Compound  Space group  System  Theory  Remark  Atomic volume [Å³/atom]  experimental value
tetragonal Mo₄Ir₃Rh  I4/mmm, no. 139  -  hybrid DFT (HSE06)  -  14.5  -
cubic Be₄IrTl  F-43m, no. 216  -  MS0  -  10.9  -
trigonal K₂PbSnP₂  P3m1, no. 156  -  LAK  -  31.6  -
hexagonal LaSeF  P-6m2, no. 187  -  DFT (r2SCAN)  -  21.3  -
tetragonal Zn₄O₃S  I-42m, no. 121  at p = 12 GPa  optB88-vdW  -  12.8  -
chalcopyrite CuInSe₂  I-42d, no. 122  -  PBEsol+U  -  24.3  volume = 24.26 Å³/atom (diffraction)
wurtzite-stannite Ag₂ZnSiS₄  -  -  PET-OMat-S+D3(BJ) (machine-learned potential)  -  20.4  -
tetragonal Ge₂N₂O  I4/mmm, no. 139  -  PET-OMAD-S (machine-learned potential)  -  13.2  Ge2N2O (Cmc21): volume = 13.68 Å³/atom (diffraction)
Mg2MnRuAl2  Cmmm  -  hybrid DFT (HSE06)  doubtful  19.3  -
Li2TlAlSe4  I-4  -  MS2  -  25.0  -
cubic LiTiPdIn  F-43m, no. 216  -  SCAN  -  15.6  -
tetragonal AgSrAs  P4/nmm, no. 129  -  SOGGA  -  23.4  AgSrAs (P63/mmc): volume = 24.55 Å³/atom (diffraction)
KTaO3  Cmmm  -  DFT (r2SCAN)  -  13.4  KTaO3 (Pm-3m): volume = 12.69 Å³/atom (298 K, diffraction)
delta-WN  P-6m2  +1% biaxial strain in the (10-10) plane  hybrid DFT (HSE06)  -  10.2  unstrained WN (P-6m2): volume = 10.23 Å³/atom (diffraction)
cubic Sr₃InO  Pm-3m, no. 221  -  LDA+U  -  26.2  -
tetragonal BaZnGa₃  I-4m2, no. 119  -  r2SCAN+rVV10  -  21.7  -
orthorhombic SiSO  I2₁2₁2₁, no. 24  -  r2SCAN+D3(BJ)-ATM  -  18.1  -
tetragonal Rb₂CaCl₂I₂  I4/mmm, no. 139  -  LAK  -  38.1  -
tetragonal Ga₄NAs₂Sb  I-42m, no. 121  at p = 1.5 GPa  B1WC  -  19.6  -
tetragonal NiAgIn₄  P4/mmm, no. 123  at p = 1.5 GPa  PET-OMat-S (machine-learned potential)  -  21.9  -
hexagonal Ca₄Nb₂O₉  P6₃/m, no. 176  -  DFT (r2SCAN)  -  13.9  -
rhombohedral NiCuAl₂  R3m, no. 160  -  optB86b-vdW  -  13.0  -
rhombohedral PSeCl  R3m, no. 160  -  vdW-DF  -  25.5  -
YZrAl4  F-43m  -  DFT (PBEsol)  -  18.5  -
tetragonal SnS₂  I4/mmm, no. 139  -  DFT-LDA  -  19.8  -
tetragonal TiS₂  I4₁/amd, no. 141  -  DFT (r2SCAN)  -  20.1  TiS2 (C2/m): volume = 39.12 Å³/atom (diffraction)
K2TlAsCl6  R3  +0.8% biaxial strain in the (11-20) plane  DFT (PBEsol)  -  30.8  -
cubic VPdSb  F-43m, no. 216  at p = 2.5 GPa  hybrid DFT (HSE06)  -  19.4  -
triclinic YLuB₂  P-1, no. 2  -  PET-OMAD-S (machine-learned potential)  -  16.6  -
δ-YH₂  Fm-3m, no. 225  -  vdW-DF-C09  -  11.5  volume = 12.02 Å³/atom (diffraction)
cubic ScAgCuZn  F-43m, no. 216  -  DFT (PBEsol)  -  15.6  -
rhombohedral MgHg₃SeTe₃  R3m, no. 160  (0001) in-plane biaxial strain of -1.6%  HISS  -  32.2  -